DFT results

| compound | space group | system | method | remark | maximum zone-center phonon frequency (no LO-TO splitting) [cm-1] | lab value |
|---|---|---|---|---|---|---|
| HfTiSe4 | C2/m | on the lattice of HfSnSe4 | r²SCAN+rVV10 | without LO-TO splitting | 246 | - |
| Mg₅SSeTe₃ | No. 160 | - | DFT-r2SCAN | without LO-TO splitting | 371 | - |
| LiLa₂FeO₆ | No. 148 | - | DFT-HSE06 | not the ground state; without LO-TO splitting | 701 | - |
| Ga₂Al₂P₃Sb | No. 160 | shear strain of +2.25% between the [0001] and [11̄00] directions | GFN1-xTB (tight binding) | without LO-TO splitting | 453 | - |
| Al₃PSb₂ | No. 156 | - | DFT-PBEsol | without LO-TO splitting | 419 | - |
| MnTe₂ | No. 164 | cell parameters taken from VTe₂ | rVV10 | without LO-TO splitting | 233 | unstrained MnTe2 (Pa-3): highest zone-centre phonon = 183 cm⁻¹ (single crystal, polarised Raman scattering) |
| LaGeNO₂ | No. 74 | - | DFT-PBEsol | without LO-TO splitting | 768 | - |
| BaMgAu₂ | No. 166 | - | DFT-r2SCAN | without LO-TO splitting | 245 | - |
| InGa₄PAs₄ | No. 160 | - | DFT-HSE06 | without LO-TO splitting | 366 | - |
| Nb₂CdCl₆ | No. 12 | - | r²SCAN+D3(BJ) | without LO-TO splitting | 344 | - |
| Ti₄Fe | No. 87 | +0.8% (001) biaxial strain | DFT-PBEsol | without LO-TO splitting | 277 | - |
| CsRbNa₂S₂ | No. 99 | - | DFT-r2SCAN | without LO-TO splitting | 223 | - |
| MgCd₂Zn₂Se₅ | No. 119 | - | DFT-PBEsol | without LO-TO splitting | 316 | - |
| MgCd₅S₆ | No. 8 | -3.6% (010) biaxial strain | DFT-PBEsol | without LO-TO splitting | 354 | - |
| ordered Sr₀.₅Ca₀.₅O | No. 141 | under uniaxial strain of -1.5% in the [110] direction | DFT-r2SCAN | without LO-TO splitting | 357 | - |
| Ta₂Pt | No. 139 | - | DFT-HSE06 | without LO-TO splitting | 175 | - |
| PdNi₂Ga | No. 123 | +0.8% (110) biaxial strain | DFT-r2SCAN | without LO-TO splitting | 258 | - |
| Cs₂K₂Mg₄SbAs₃ | No. 107 | - | DFT-HSE06 | without LO-TO splitting | 311 | - |
| YPdAs | F-43m | - | DFT (LDA) | without LO-TO splitting | 196 | - |
| YTeBr | No. 129 | - | PET-OMat-S+D3(BJ) (machine-learned potential) | without LO-TO splitting | 198 | - |
| Cu₂HgSnSe₃Te | No. 8 | -1.5% (010) biaxial strain | DFT-PBEsol | without LO-TO splitting | 222 | - |
| Zr₂AgAs₄ | No. 115 | - | PET-OMat-S (machine-learned potential) | without LO-TO splitting | 224 | - |
| MgYAu₂Cd₂ | No. 164 | biaxially strained by +1.5% in the (0001) plane, cell otherwise fixed | HSE12 | without LO-TO splitting | 226 | - |
| Si₅CGe₄ | No. 119 | shear strain of +3.6% between the [110] and [001] directions | PET-OMAD-S (machine-learned potential) | without LO-TO splitting | 546 | - |
| Ga₄N₃As | No. 25 | - | DFT-HSE06 | without LO-TO splitting | 618 | - |
| CaGa₂TiO₆ | No. 146 | - | DFT-PBEsol | without LO-TO splitting | 681 | - |
| rutile GeO₂ | - | - | SevenNet-l3i5+D3(BJ) (machine-learned potential) | without LO-TO splitting | 813 | highest zone-centre phonon = 873 cm⁻¹ (rutile-type, 300 K, micro-Raman spectroscopy) |
| Al₃P₂Sb | No. 115 | - | DFT-PBEsol | without LO-TO splitting | 435 | - |
| HfAu2In | P4/mmm | - | DFT-PBEsol | without LO-TO splitting | 137 | - |
| Ag₃NbS₂TeSe | No. 8 | +1% (001) biaxial strain | DFT-PBEsol | without LO-TO splitting | 388 | - |
| Ca₂RhN₂ | No. 139 | - | SevenNet-l3i5 (machine-learned potential) | without LO-TO splitting | 692 | - |
| CrB-type YSi | Cmcm | - | CHGNet 0.3.0 (machine-learned potential) | without LO-TO splitting | 238 | - |